| compound | symmetry | system | method | remark | result | experimental value |
|---|---|---|---|---|---|---|
| GeS2 | Fdd2, orthorhombic | - | hybrid DFT (HSE06) | - | calculated bandgap 3.60 eV | GeS2 (phase not stated): band gap 3.4 eV |
| hexagonal-diamond Ge | P63/mmc | (11-20) surface, 8.0 Å film, hydrogen-capped | hybrid DFT (HSE06) | - | calculated bandgap 2.05 eV | - |
| 4H-CdI2 | P6_3mc, hexagonal | free-standing 2D crystal, 3-layer | DFT (LDA) | - | E_vac − E_CBM 4.22 eV | - |
| Na2Li2B2O5 | P1, triclinic | - | PBE+D3(BJ) | doubtful: it includes the strain energy of another functional's geometry | mixing enthalpy with respect to C2/c Na4B2O5 and C2/c Li4B2O5 13.51 meV atom⁻¹ | - |
| RuNiSi2 | P2_1, monoclinic | - | DFT (PBEsol) | - | unit cell dimension a 4.566 Å; unit cell dimension b 4.609 Å; length of lattice vector c 4.566 Å; D_calc 7.463 g/cc; mean nearest-neighbour (NN) spacing 2.371 Å; lattice parameter β (conventional cell) 90.05 degrees | - |
| SiC | R-3m | (11-20) surface, 4.6 Å film | DFT (LDA) | - | mean nearest-neighbour (NN) spacing 1.630 Å; z_max − z_min of the slab's atomic positions 2.816 Å; separation of the closest pair of atoms 1.383 Å | - |
| GaS | R3m, rhombohedral | free-standing 2D crystal, 4-layer | MS2 | - | IP 5.88 eV | GaS (P63/mmc): ionisation energy 6.5 eV (ultraviolet photoemission in ultrahigh vacuum) |
| ordered MoSSe0.5Te0.5 | Pm, monoclinic | free-standing 2D crystal, 2-layer | r²SCAN+rVV10 | - | hole eff. mass (directional harmonic avg.) 2.025 m_0 | - |
| ordered MoS0.5SeTe0.5 | P2_1/m, monoclinic | free-standing 2D crystal, 2-layer | PBE+D3(BJ) | - | IP 5.20 eV | - |
| r-BN | - | free-standing 2D crystal, number of layers: 1 | DFT (PBEsol) | - | E_vac − E_CBM 1.33 eV | BN (cubic, F-43m): electron affinity -0.3 eV |
| ordered In0.75Ga0.25Te0.5Se0.5 | Cm, monoclinic | - | PET-OMat-S+D3(BJ) (machine-learned potential) | - | polycrystalline shear modulus in the Voigt-Reuss-Hill approximation 14.06 GPa; VRH-averaged elastic modulus E 35.83 GPa; Poisson's ratio (Voigt–Reuss–Hill average) 0.274 | - |
| ordered W0.5Mo0.5N | Pmm2, orthorhombic | - | AM05 | - | electronic DOS in a window of about ±0.4 eV centered on the Fermi energy 0.525 states/eV per atom | - |